Computed values

Calculations on GaScO3 (Cmcm, No. 63) (fixed GaAlO3 cell) with DFT (PBEsol) yield a theoretical band gap of 3.0 eV.

When unstrained PbS (phase not stated) is measured, the band gap is 0.41 eV (direct, bulk). With DFT (PBEsol), we obtain for PbS (lead(II) sulfide) (Amm2, No. 38) (+1.5% biaxial strain in (001), no Poisson relaxation) a theoretical band gap of 0.0 eV.

With PBEsol+DMFT, we obtain for CoNi5 (P-62m, No. 189) a theoretical band gap of 0.0 eV.

When unstrained TiGe2 (Fddd) is measured, the band gap is 0 eV (metallic, no gap). With HSE06 hybrid DFT, we obtain for C54 titanium digermanide (Fddd, No. 70) ((010) in-plane biaxial strain of +1%) a theoretical band gap of 0.0 eV.

With PBEsol+DMFT, we obtain for IrRhGe4 (P4/mmm) a theoretical band gap of 0.0 eV.

Measurements on SrTaNO2 (tetragonal perovskite, I4/mcm) find a band gap of 2.1 eV (powder, diffuse reflectance). Calculations on SrTaNO2 (Ima2) with CAM-B3LYP yield a theoretical band gap of 4.5 eV.

With DD-PBE0, we obtain for chalcopyrite magnesium germanium arsenide (under 2 GPa pressure) a theoretical band gap of 1.4 eV.

Calculations on FePdS2 (P-6m2, No. 187) (under 16 GPa pressure) with HSE06 hybrid DFT yield a theoretical band gap of 0.0 eV.

Calculations on MoPdB2 (Pnma, No. 62) with SG4 yield a theoretical band gap of 0.0 eV.

Calculations on Cs4SnPb3Br12 (I4/m, No. 87) with HSE03 yield a theoretical band gap of 2.0 eV.

Calculations on FeInO4 (P21/c) with vdW-DF-cx yield a theoretical band gap of 0.0 eV.

With HSE06 hybrid DFT, we obtain for GeSb4S7 (P-3m1, No. 164) ((0001) in-plane biaxial strain of -0.75%) a theoretical band gap of 0.8 eV.

With HSE06+D3, we obtain for C14H4Te12 (P21) a theoretical band gap of 1.3 eV.

Experiment gives CdSnO3 (perovskite) a band gap of 3.0 eV. With HSE06 hybrid DFT, we obtain for CdSnO3 (cadmium metastannate) (R-3, No. 148) (R-3-type order, 62% pairs of dissimilar atoms) a theoretical band gap of 1.0 eV.

Calculations on PtN2O2 (R-3m) (+2.4% uniaxial strain along [1-100]) with DD-PBE0 yield a theoretical band gap of 3.1 eV.

With HSE06 hybrid DFT, we obtain for Ge2SeTe (Pmn2_1, No. 31) a theoretical band gap of 0.8 eV.